Calculated properties

When BNT (P4mm) is calculated with AM05 (remark: doubtful: it relaxed to a cell whose proportions differ from the given one's by over 8%), the volume is 12.1 Å³ per atom.
We ran MACE-MPA-0 (machine-learned potential) on PdAu3In6 (P3m1) and found that its volume is 23.8 Å³ per atom.
When Sc2C (P-3m1) (at 16 GPa) is calculated with LAK, the volume is 15.9 Å³ per atom.
We ran HISS on Ca2YTe3 (P-3m1) and found that its volume is 31.0 Å³ per atom.
We ran PBEsol on ordered Sr0.5Ca1.5ZrS2Te2 (Amm2) and found that its volume is 27.4 Å³ per atom.
We ran rVV10 on C6H8Te4 (P1) (at 4 gigapascals) and found that its volume is 12.9 Å³ per atom.
When TiSiC2 (P-4m2) is calculated with PET-MAD-S 1.6 (machine-learned potential), the volume is 11.7 Å³ per atom.
When elemental tantalum (Fm-3m) is calculated with r2SCAN, the volume is 18.7 Å³ per atom. When Ta (P-421m) is measured, the volume is 18.34 Å³/atom (diffraction).
We ran LDA on MgPb3Sn2Se6 (P3m1) (uniaxial strain ε = -2% along [11-20]) and found that its volume is 25.3 Å³ per atom.
When Cs2NaInClF5 (I4mm) is calculated with r2SCAN, the volume is 19.8 Å³ per atom.
When ZrSnO4 (Pmm2) is calculated with HSE06, the volume is 12.4 Å³ per atom.
We ran HSE06+D3 on carbon tet (C2/c) and found that its volume is 28.3 Å³ per atom.
When cobaltous chloride (P-3m1) is calculated with SCAN+rVV10, the volume is 20.4 Å³ per atom. Measurements on CoCl2 (R-3m) find a volume of 21.09 Å³/atom (diffraction).
When CaMg2CrSe4 (Fmmm) is calculated with r2SCAN (remark: not the ground state), the volume is 21.7 Å³ per atom.
We ran PBEsol on VAu4 (C2/m) (+1% biaxial strain in the (100) plane) and found that its volume is 16.5 Å³ per atom.
When ZnIn2PbAs4 (I-42m) is calculated with LDA, the volume is 26.3 Å³ per atom.